Computed values

Compound & Space group & Case & Functional & Remark & Result & expt. \\
\hline
Ce$_{3}$Pd$_{3}$Bi$_{4}$ & #220 & - & r2SCAN, corrected for spin-orbit coupling & - & formation energy -0.88 eV/atom & - \\
K3SbS4 & Cmc21 & - & DFT (r2SCAN) & - & highest phonon at Γ with LO-TO splitting 389 cm⁻¹ & - \\
CeSn$_{3}$ & #221 & - & DFT (PBE) & in its own antiferromagnetic order & magnetic moment 0.00 μB/atom & - \\
FeAl & Pm-3m & - & optB88-vdW & - & spin moment of Fe 0.69 μB & ordered moment 0 μB (for Fe) \\
hexagonal InGaO$_{3}$ & - & - & r2SCAN+rVV10 & - & theoretical least direct gap 2.48 eV & InGaO3 (β-Ga2O3 type, C2/m): band gap 3.3 eV (approximate) \\
ZrSe$_{3}$ & #11 & - & HSE06+D3 & - & volume 22.4 Å³/atom & volume 23.74 Å³/atom (diffraction) \\
BaMn2As2 & I4/mmm & - & r2SCAN+rVV10 & - & longitudinal speed of sound 4.07 km/s; transverse speed of sound 2.36 km/s; Debye temperature 272 K & Debye temperature 246 K (tetragonal ThCr2Si2-type, calorimetric, low-temperature heat capacity) \\
Tl$_{2}$BiP$_{2}$S$_{7}$ & #15 & - & rVV10 & - & volume 26.1 Å³/atom & volume 25.30 Å³/atom (175 K, diffraction) \\
Ag$_{7}$PbP$_{3}$S$_{12}$ & #14 & - & PBE0 & it relaxed far from the starting structure & lattice constant a 10.917 Å; lattice constant b 10.140 Å; lattice constant c 21.585 Å; cell angle β 119.12 degrees & - \\
spinel Sn$_{3}$N$_{4}$ & #227 & on the r2SCAN structure & DD-r2SCANH with spin-orbit coupling & - & theoretical band gap 1.82 eV & band gap 1.55 eV (γ, spinel) \\
Cs$_{2}$NaBiCl$_{6}$ & #225 & - & r2SCAN+rVV10 & - & volume 31.2 Å³/atom & volume 31.87 Å³/atom (298 K, diffraction) \\
LiGdF$_{4}$ & #88 & - & revPBE+D3 & - & spin moment of Gd 6.83 μB & - \\
NaAlGe & P4/nmm & - & rev-vdW-DF2 & - & longitudinal speed of sound 4.58 km/s; transverse speed of sound 2.62 km/s; Debye temperature 312 K & - \\
IrSb$_{3}$ & #204 & - & revPBE & - & lattice constant a 9.435 Å & a = 9.253 Å (skutterudite, 298 K) \\
Eu & #229 & - & PBE+D3 & - & elastic constant C33 19.5 GPa; elastic constant C44 19.8 GPa; elastic constant C66 19.8 GPa & - \\
CsCl-type CsBr & - & - & optB88-vdW & - & lattice constant a 4.279 Å & a = 4.296 Å (300 K) \\
YAP (YAlO$_{3}$) & - & - & RPBE & - & isotropic shear modulus 106 GPa; isotropic Young's modulus 265 GPa; isotropic Poisson's ratio 0.252; elastic constant C11 282 GPa; elastic constant C12 121 GPa; elastic constant C13 106 GPa & - \\
hexagonal P4O10 & R3c & - & vdW-DF-cx & - & formation energy -1.97 eV/atom & formation enthalpy -713.2 kcal/mol (hexagonal (H form), 298 K) \\
Rh$_{2}$Si & #62 & - & PBE+D3 & - & lattice constant a 5.377 Å; lattice constant b 3.922 Å; lattice constant c 7.387 Å & a = 5.41, b = 3.93, c = 7.38 Å (X-ray diffraction, on the paper's own axes) \\
SrAuSi$_{3}$ & #107 & - & revPBE & - & formation energy -0.34 eV/atom & - \\
CoNb$_{2}$O$_{6}$ & #60 & - & BLYP & - & volume 11.9 Å³/atom & volume 11.32 Å³/atom (diffraction) \\
cubic diamond (C) & - & - & HSE06+D3 & - & theoretical least direct gap 7.07 eV & smallest direct gap 7.3 eV (diamond, 298 K) \\
FeGe(OH)$_{6}$ & #1 & - & r2SCAN+D3 & D3 may have made this false & volume 7.4 Å³/atom & - \\
3R-ZrCl2 & R3m & - & SCAN & - & formation energy -1.98 eV/atom & ZrCl2 (phase not stated): formation enthalpy -120 kcal/mol, or -1.73 eV/atom (single crystal, 298.15 K) \\